Computed values

crystal & space group & system & functional & remark & result & lab value \\
\hline
Ag2 S1 Si1 Te3 Zn1 & Cm & - & HSE06 hybrid DFT & - & net magnetic moment μ 0.00 Bohr magnetons per atom & - \\
Bi1 Cu1 Te2 & Pnma & - & r2SCAN meta-GGA & - & shear elastic modulus 18 GPa; Young's modulus 46 GPa & - \\
Ba3 In2 P4 & C2/c & - & HSE06 hybrid DFT & - & enthalpy of formation -0.95 eV/atom & - \\
Au1 N1 Sr2 & Cmcm & - & G0W0 from r2SCAN & - & G0W0 quasiparticle lifetime of electrons 2 eV above the Fermi level 7.7 fs; electron IMFP at 2 eV (G0W0) 2.5 nm; electron IMFP at 5 eV (G0W0) 0.86 nm; G0W0 quasiparticle lifetime of holes 2 eV below the Fermi level 1.5 fs; hole λ_inel (2 eV, G₀W₀) 0.4 nm & - \\
Ca8 Mg1 & I4/mmm & - & isotropic Eliashberg theory in r2SCAN & - & superconducting critical temperature Tc from the isotropic Eliashberg equations 0.0 K & - \\
Al1 N3 Ti2 V2 & P63/mmc & - & DFT (PBEsol) & - & enthalpy of formation -1.41 eV/atom & - \\
N1 Ti4 & Cmmm & - & r2SCAN meta-GGA & - & enthalpy of formation -0.84 eV/atom & - \\
C3 Si1 Zr4(0001) & P63/mmc & - & r2SCAN meta-GGA & - & γ_surf 2.24 J m-2 & - \\
Au3 Rb1 Se2 & P-3m1 & - & r2SCAN+rVV10 & - & net magnetic moment μ 0.00 Bohr magnetons per atom & - \\
O12 Sn1 V4 & P-1 & - & r2SCAN+rVV10 & - & net magnetic moment μ 0.00 Bohr magnetons per atom & - \\
Lu5 O12 Re2 & C2/m & - & r2SCAN with the gap of HSE06, with independent particles & - & film extinction coefficient at 193 nm 0.46; index of refraction of the film at 193 nm 2.28 & - \\
kesterite Ag2ZnGeS4 & I-4 & - & r2SCAN meta-GGA & - & high-frequency dielectric constant 6.48; wavenumber of the lowest optical phonon at the Γ point 31 cm-1; maximum phonon frequency ω_max at Γ (with NAC) 396 cm-1; maximum principal static relative permittivity 9.24 & - \\
La1 Sb1 Te1 & P4/nmm & - & r2SCAN+rVV10 & - & net magnetic moment μ 0.00 Bohr magnetons per atom & - \\
ordered MgTe0.75S0.25 & R3m & - & r2SCAN+rVV10 & - & density 3.49 g/cm^3; decomposition energy (negative if stable) 65 meV per atom; atomization energy per atom 3.36 eV/atom & - \\
alpha-SnS & Pnma & - & HSE06, on the structure from optB88-vdW, of the electrons alone, at long wavelengths & - & n_HSE06 3.439; Δn (HSE06) 0.217 & SnS (Pnma): refractive index = 3.6 (single crystal, doped, infrared reflectivity) \\
ScAgAl2 & Pnma & - & r2SCAN meta-GGA & - & net magnetic moment μ 0.00 Bohr magnetons per atom & - \\
Bi4Te2Se & P-3m1 & - & r2SCAN+D4 & - & computed bandgap 0.00 eV & - \\
B2 O5 Sr1 Zn1 & C2 & - & r2SCAN meta-GGA & without LO-TO splitting & highest optical phonon frequency at Γ 1371 cm-1 & - \\
defect chalcopyrite ZnGa2S4 & I-4 & - & HSE06 hybrid DFT & - & largest eigenvalue of the κl tensor at 300 K (HSE06 + BTE) 18.91 W m⁻¹ K⁻¹ & - \\
Mg2 Mn3 O8 & P63mc & - & Boltzmann equation in r2SCAN+U & - & relative contribution of phonon coherences to the lattice thermal conductivity at 300 K (BTE, r2SCAN+U) 2.21 %; mean relative phonon linewidth at 300 K (r2SCAN+U) 0.8 % & - \\
Co1 Ge1 La1 & P4/nmm & spin-unpolarized & r2SCAN meta-GGA & - & V/N 20.7 Å³/atom & Co1 Ge1 La1 (P4/nmm): volume = 20.60 Å³/atom (diffraction) \\
Ba2 Hf1 S4 & I4/mmm & - & r2SCAN+rVV10 & - & net magnetic moment μ 0.00 Bohr magnetons per atom & - \\
Bi5Fe2O12 & C2/m & - & Meep, on r2SCAN+U & - & wire grid polarizer contrast ratio at 365 nm 7.3 dB; transmission of the wire grid at 365 nm 81 % & - \\
Nb3 Sn2 Ti3 & R32 & - & r2SCAN, at 300 K with vibrations & - & vibrationally corrected r²SCAN volume at 300 K 18.43 Å³/atom & - \\
PbTa3S6 & P63/mcm & - & r2SCAN meta-GGA & - & rms group velocity of electrons at the Fermi energy 4.08 10⁵ m/s; ωp,a 2.76 eV; unscreened plasma frequency along b 2.76 eV; ωp,c 0.60 eV & - \\
Dy3 Ga1 Te2 & Immm & - & r2SCAN meta-GGA & - & V/N 28.1 Å³/atom & - \\
Al8 Li1 Mn2 & P21/c & - & r2SCAN meta-GGA & - & shear elastic modulus 28 GPa; Young's modulus 75 GPa & - \\
As1 Bi1 O1 Sr4(103) & I4mm & - & r2SCAN+rVV10 & may be polar & γ_surf 0.95 J m-2 & - \\
As3 Bi4 S1 & Pm & - & r2SCAN, intrinsic part, bands filled at 300 K & - & spin Hall conductivity σSH from the r2SCAN meta-GGA 307 ħ/e S/cm; unconventional spin Hall conductivity (r²SCAN, spin polarisation along the spin flow) 335 ħ/e S/cm & - \\
Co2 Ga1 Ge1 & Fm-3m & - & r2SCAN meta-GGA & - & shear elastic modulus 56 GPa; Young's modulus 152 GPa & - \\
elpasolite K2NaScF6 & - & - & HSE06 hybrid DFT & - & computed minimum vertical gap between the valence and conduction bands 9.20 eV & - \\
In3 Mg1 Sc4 & I4/mmm & - & r2SCAN+rVV10 & - & shear elastic modulus 37 GPa; Young's modulus 95 GPa & - \\